First-principles data

Bi3Ir8Sb5Se6S2 [R3, #146] was studied in r2SCAN meta-GGA, where its magnetization M equals 0.00 μ_B/atom.
Within r2SCAN+rVV10, ordered Ga0.25Al0.75As [P-43m, #215] is found to have a magnetization M of 0.00 μ_B/atom.
Within derived from AMSET without the carriers' screening of phonons (r2SCAN's bands fitted to HSE06's, with spin-orbit coupling), and from the phonons' Boltzmann equation (r2SCAN), Cu3Au3Ta2Te8 [R3m, #160] (temperature: 300) is found to have a dimensionless figure of merit at 600 K, optimised over electron concentration, with the phonon thermal conductivity scaled from 300 K of 0.85.
Mg2AgB3 [Cmcm, #63] was studied in anisotropic Eliashberg theory in r2SCAN, where its anisotropic Eliashberg Tc (r2SCAN) equals 1.2 K.
Within r2SCAN+U+rVV10, with HSE06's ε∞, PbCu2O3 [Pmmn] is found to have a static dielectric constant κ of 13.8.
ordered Ta0.5Nb0.5N [P-6m2, #187] (spin-orbit: if heavy) was studied in the Boltzmann equation for a metal (r2SCAN, scaled by Ziman's formula, with PBEsol's spin-orbit correction), where its electrical resistivity due to phonon scattering at 77 K in the Ziman approximation, using r2SCAN with any correction for spin-orbit interaction equals 2.70 μΩ·cm.
Within r2SCAN+U, Cu2CdO4 [P2/c, #13] is found to have a volume per atom of 12.3 Å^3/atom.
Within the free ion's multiplets, TlTmTe2 [R-3m, #166] is found to have an effective paramagnetic moment μ_eff of the isolated f-electron ion at 300 K of 7.6 μB.
Li2CuPO4 [Pmn21] (element: O, hole: whole) was studied in r2SCAN, with a whole hole, where its first inflection point of the O K-edge with a full core hole equals 534.7 eV, its position of the first O K-edge XANES peak (full core hole) equals 537.0 eV, its σ_abs at the first O K-edge XAS peak (FCH) equals 1.772 Mb and its position of the oxygen K-edge absorption maximum in the full core-hole (FCH) approximation equals 537.0 eV.
La4C3 [I-43d, #220] was studied in r2SCAN meta-GGA, where its E_form equals -0.10 eV atom⁻¹.
Ba4Al8O15 [P6322, #182] was studied in TASK, where its calculated band-gap energy equals 4.31 eV.
MgZnBe4N4 [P-3m1, #164] (gap: HSE06) was studied in MPB, on r2SCAN with the gap of HSE06, where its short-wavelength limit of anomalous group-velocity dispersion in a waveguide equals 521 nm.
Within HSE06 hybrid DFT, SrAgInP2 [P3m1] is found to have a calculated band-gap energy of 0.00 eV.
Ca2Th4P5 [R-3m] was studied in r2SCAN meta-GGA, where its transparency bandwidth above the lowest plasmon energy equals 0.00 eV, its hyperbolic bandwidth equals 0.00 eV, its CIELAB chroma equals 6, its lightness L* equals 55, its CIELAB a* equals -1 and its CIE b* equals -6.
Within r2SCAN meta-GGA, BaMg2Bi2 [P-3m1, #164] (temperature: 300) is found to have a c-axis lattice thermal conductivity at 300 K from the Boltzmann transport equation with r2SCAN of 6.30 W m⁻¹ K⁻¹.
The (110) face of LiMg2Ga4 [I4/mmm, #139] was studied in r2SCAN meta-GGA, where its surface formation energy equals 0.63 J/m2.
Ni2O3 [P2/m, #10] was studied in r2SCAN+U, where its bulk modulus B equals 106 GPa.
Within r2SCAN meta-GGA, the (010) face of NbW3 [Immm, #71] is found to have a surface formation energy of 3.25 J/m2.
The (010) surface of Hf3Ti7O20 [P21/c] was studied in r2SCAN meta-GGA, where its ionisation energy equals 7.78 eV.
Within r2SCAN+rVV10, orthorhombic Sb2Se3 [Pnma, #62] is found to have a bulk modulus B of 26 GPa. As measured, Sb2Se3 (Pnma) has a bulk modulus of 32.7 GPa (powder, pressure-volume equation of state).
SrDyAlO4 [I4mm] was studied in r2SCAN meta-GGA (remark: 4f levels left out), where its calculated band-gap energy equals 4.26 eV.
Within r2SCAN meta-GGA, YZnSn [P63/mmc, #194] is found to have a magnetization M of 0.00 μ_B/atom.
Within Boltzmann equation in PET-MAD, on a structure that the potential relaxed and DFT didn't, PbCu2O2 [C2/c, #15] (temperature: 300) is found to have an off-diagonal fraction κOD/κL at 300 K (phonon Boltzmann transport, MLFF) of 4.90 %, a MLIP-BTE ratio of four-phonon to total scattering for heat-conducting modes at T = 300 K of 18.1 %, a phonon mean-free-path at a normalised accumulated thermal conductivity of 0.5 at 300 K (Peierls–Boltzmann equation, ML interatomic potential) of 21.3 nm, an a-axis lattice thermal conductivity at 300 K (BTE, machine-learned potential) of 2.76 W m⁻¹ K⁻¹, a BTE-calculated LTC along the b axis at 300 K using a machine-learning force field (MLFF) of 2.95 W m⁻¹ K⁻¹ and a lattice thermal conductivity κL in the c direction at 300 K from the phonon BTE with a machine learning interatomic potential of 2.83 W m⁻¹ K⁻¹.
Mg6Pd3Sn [P4/mmm] was studied in r2SCAN meta-GGA, where its rigidity modulus equals 19 GPa and its tensile modulus equals 52 GPa.